Task: estimate the r2SCAN result for MoIr2 [Cmcm].
Answer: volume per atom 14.5 Å³/atom

Task: estimate the HSE06, as a correction to r2SCAN+rVV10 result for a (101̄4) slab of ilmenite-type ZnTiO₃ (against: water).
Answer: ionization energy I from DFT-HSE06 8.31 eV and E_vac − EC (HSE06) 3.54 eV

Task: estimate the an estimate of Ce³⁺'s light (r2SCAN+U ΔSCF and a learned potential's force constants) result for Li₂SrSiO₄ [No. 152].
Answer: Ce(III) luminescence Stokes shift (est.) 0.26 eV and predicted full width at half maximum of each of the two Ce³⁺ emission sub-bands at 300 K 218 meV

Task: estimate the r2SCANh result for Bi₃AlSi₆O₁₈ [No. 143].
Answer: computed smallest direct gap 5.21 eV, computed electronic band gap Eg with SOC included 5.04 eV, theoretical density 4.84 g/cc and energy relative to the most stable decomposition products 85 meV atom⁻¹

Task: estimate the r2SCAN+rVV10 result for Sc₈C₃OS₄ [No. 166].
Answer: shear modulus μ 101 GPa and modulus of elasticity in tension 242 GPa

Task: estimate the r2SCANh result for Sc₂InS₄ [No. 227].
Answer: theoretical density 3.53 g/cc

Q: What does r2SCAN give for SrMg2(PO4)2 [P-3]?
A: The depth of the hole polaron level is 3.04 eV and the self-trapping energy for holes is 1.355 eV.

Task: estimate the G0W0 with spin-orbit coupling result for Cs2AgTaS4 [Fddd].
Answer: computed band gap 4.18 eV

Task: estimate the the study of a defect (r2SCAN, against HSE06's band edges) result for a carbon interstitial (Cᵢ) in zinc blende AlP [No. 216].
Answer: ΔEf of the defect at midgap under optimal growth conditions for its formation 4.47 eV and interstitial formation energy at mid-gap (elemental reference) 4.47 eV

Task: estimate the r2SCAN+rVV10 result for PtTl [P63/mmc].
Answer: magnetic moment 0.00 μ_B/atom

Task: estimate the a hydrogen-like model (on r2SCAN+rVV10's band mass) result for an iodine dopant on a tellurium site (I_{Te}) in Bi₄Te₃S₃ [No. 160] (remark: a hydrogen-like estimate).
Answer: donor level below the CBM (HSE06) 0.00 eV and deepest defect transition level measured from the nearer of the VBM and CBM (HSE06) 0.00 eV

Task: estimate the r2SCAN result for ZrTaN₃ [No. 62].
Answer: shear modulus μ 127 GPa and modulus of elasticity in tension 328 GPa

Q: What does r2SCAN give for the (151) surface of ScNbB3 [Cmcm]?
A: The surface energy γ is 2.88 J/m2.

Experiment gives NiFe2O4 (Fd-3m) a bulk modulus of 198.2 GPa (single crystal, from measured single-crystal elastic constants).
Task: estimate the r2SCAN+U result for inverse spinel NiFe₂O₄ [No. 74].
Answer: incompressibility 198 GPa

Q: What does r2SCAN+rVV10 give for In₂MoO₆ [No. 150]?
A: The theoretical density is 6.43 g/cc, the energy relative to the most stable decomposition products is 17 meV atom⁻¹ and the E_coh per atom is 5.10 eV atom⁻¹.

Q: What does r2SCAN give for a (301) slab of CoPd₈ [No. 139] (remark: on (301), S next to Pd, H to Co and Pd)?
A: The adsorption energy ΔE_ads of H₂S dissociated into neighboring fragments, calculated with r2SCAN is -1.66 eV.

Q: What does r2SCAN give for a (150) slab of CaAu [No. 63]?
A: The surface energy γ is 0.75 J/m2.

Q: What does the study of a defect (r2SCAN, against HSE06's band edges, with one trapped carrier's self-interaction removed) give for Ca vacancy in CaY2O4 [Fd-3m]?
A: The ΔEf of the defect at midgap under optimal growth conditions for its formation is 1.82 eV.

Q: What does r2SCAN give for ScTaO₄ [No. 12]?
A: The volume per atom is 13.7 Å³/atom.

Q: What does HSE06 give for Dy₂Mo₃O₁₂ [No. 113]?
A: The theoretical density is 4.66 g/cc and the energy relative to the most stable decomposition products is -23 meV atom⁻¹.

Q: What does r2SCAN+rVV10 give for YTiSi [No. 129]?
A: The maximum local magnetic moment is 0.69 μB, the magnetic polarization J is 0.04 T, the absolute spin polarisation at the Fermi level is 22 % and the FM stabilisation energy against the most favourable competing order is -5 meV per magnetic atom.

Task: estimate the r2SCAN result for Li₂Ni₁₂P₇ [No. 174].
Answer: incompressibility 169 GPa

Q: What does DD-r2SCANH with spin-orbit coupling give for Mg₂Zr₃O₈ [No. 12]?
A: The computed band gap is 6.74 eV.

Q: What does r2SCAN, quasi-harmonic to first order give for Zr₂Ru₅SiB₂ [No. 127]?
A: The mean linear thermal expansion coefficient at 300 K from r2SCAN is 7.1 10⁻⁶/K, the r²SCAN mean coefficient of linear thermal expansion (CLTE) between 300 and 1000 K is 7.9 10⁻⁶/K, the thermodynamic Gruneisen parameter γth at T = 300 K from the r2SCAN meta-GGA is 1.97 and the r2SCAN thermal pressure coefficient at 300 K is 5.43 MPa/K.